Calculated properties

| crystal | symmetry | system | method | remark | top zone-centre optical mode [cm-1] | lab value |
|---|---|---|---|---|---|---|
| Ge | - | pressure: 2 GPa | r²SCAN | without LO-TO splitting | 304 | Ge (diamond type, Fd-3m) at ambient pressure: highest zone-centre phonon 301 cm⁻¹ (Raman scattering) |
| Zr6InGa2N3 | C2/m | - | MACE-MPA-0 (machine-learned potential) | without LO-TO splitting | 416 | - |
| InBr2I | P-1 | at 2 GPa | LDA | without LO-TO splitting | 246 | - |
| rock salt SnSe | - | under uniaxial strain of -4.5% in the [111] direction, other dimensions fixed | r²SCAN | without LO-TO splitting | 49 | - |
| BaCdS2 | R-3m | - | r²SCAN | without LO-TO splitting | 392 | - |
| HgMg3S4 | P-4m2 | - | PET-OMAD-S (machine-learned potential) | without LO-TO splitting | 377 | - |
| MgHg6Se5Te2 | R3m | -2.4% isotropic strain within the (0001) plane | PET-OMAD-S+D3(BJ) (machine-learned potential) | without LO-TO splitting | 322 | - |
| Ruddlesden-Popper Sr3Fe2O6 | - | - | PET-OMat-S (machine-learned potential) | not the ground state; without LO-TO splitting | 626 | - |
| WPd2 | Immm | +3% biaxial strain parallel to (001), zero out-of-plane strain | PET-MAD-S 1.6 (machine-learned potential) | without LO-TO splitting | 213 | - |
| LaLuCu2O2Se2 | P4mm | - | PBEsol | without LO-TO splitting | 489 | - |
| CsRbSF6 | P3m1 | - | r²SCAN | without LO-TO splitting | 614 | - |
| HfZrRu2Sb2 | P-4m2 | - | PBEsol | without LO-TO splitting | 204 | - |
| hcp Al | P63/mmc | -1.6% uniaxial strain along [0001] | r²SCAN | without LO-TO splitting | 357 | - |
| C4O6 | P21/c | - | rVV10 | without LO-TO splitting | 1841 | - |
| CaFe2O4-type SrIn2O4 | - | - | r²SCAN | without LO-TO splitting | 604 | - |
| Tl2SnSTe2 | P3m1 | - | rev-vdW-DF2 | without LO-TO splitting | 152 | - |
| Ta2PtPd | Amm2 | - | MACE-MPA-0 (machine-learned potential) | without LO-TO splitting | 177 | - |
| TaNb2Mo5 | I4/mmm | -0.5% isotropic strain within the (001) plane | PET-OMat-S (machine-learned potential) | without LO-TO splitting | 249 | - |
| zinc blende BeSe | - | +0.5% isotropic strain within the (001) plane | r²SCAN | without LO-TO splitting | 492 | BeSe (F-43m): highest zone-centre phonon 501 cm⁻¹ (film, Raman scattering) |
| SrLa2Se4 | Fd-3m | - | r²SCAN | without LO-TO splitting | 183 | - |
| CdHg4Se5 | I-4 | - | PBEsol | without LO-TO splitting | 183 | - |
| Na3MnH6 | R-3 | - | HSEsol | without LO-TO splitting | 1797 | - |
| SnAs4Se7 | P-3m1 | cell parameters taken from SnSb4Se7 | r2SCAN+rVV10 | without LO-TO splitting | 210 | - |
| Zn4SSeTe2 | R3m | - | Stillinger-Weber (force field) | without LO-TO splitting | 414 | - |